Task: estimate the DFT (PBEsol) result for In2Al3As5 in Imm2.
Answer: hole mass (harmonic mean over directions) 0.357 m_e

Task: estimate the Stillinger-Weber (force field) result for Zn5SeTe4 in Imm2 (remark: without LO-TO splitting).
Answer: highest zone-center phonon 307 cm⁻¹

Q: What does DFT (PBEsol) give for TiNbSi4 in Pmma?
A: The density of states within about 0.4 eV of the Fermi level is 0.358 states/eV per atom.

Q: What does DFT (PBE) give for a (010) slab of Ga5AlAs6 in Cm (t_film = 6.1 Å)?
A: The electron affinity is 4.75 eV.

Task: estimate the DFT (PBE) result for a (110) slab of TiMoNi4 in C2/m (t_film = 10.1 Å).
Answer: work function 3.87 eV

Q: What does SCAN give for a (110) slab of zincblende ZnSe in F-43m (t_film = 10.0 Å)?
A: The ionization energy is 5.92 eV.
Experiment gives it an ionisation energy of 6.82 eV ((110) face).

Q: What does DFT (PBE) give for a neutral Ga vacancy defect (site 1 of 2) in InGa2N3 in P6_3mc (supercell size: 36 atoms, reference: pure elements)?
A: The formation energy is 6.46 eV.

Task: estimate the DFT-LDA result for V2C in P-3m1 (remark: doubtful: it includes the strain energy of another functional's geometry).
Answer: formation energy -0.51 eV per atom
In the lab, V2C (phase not stated) shows a formation enthalpy of -35.4 kcal/mol (298 K).

Q: What does RPBE give for neutral antisite Al on the Sc sublattice (site 1 of 2) in Sc2AlN3 in C2/m (supercell size: 24 atoms, reference: pure elements) (remark: doubtful: it includes the strain energy of another functional's geometry)?
A: The formation energy is 1.00 eV.

Task: estimate the PBE+D3(BJ) result for an ultrathin sheet of WMoSe4 in C2/m (1 monolayer).
Answer: cleavage energy 0.57 J/m²

Q: What does DFT (PBEsol) give for a (100) slab of Fe6AlAsN2 in I-42m (t_film = 5.2 Å)?
A: The magnetic moment is 1.02 μB per atom.

Task: estimate the BLYP result for a Hf-on-Ti substitution in TiSi in Cmmm (on 1 of 16 sublattice sites).
Answer: density of states within about 0.4 eV of the Fermi level 0.581 states/eV per atom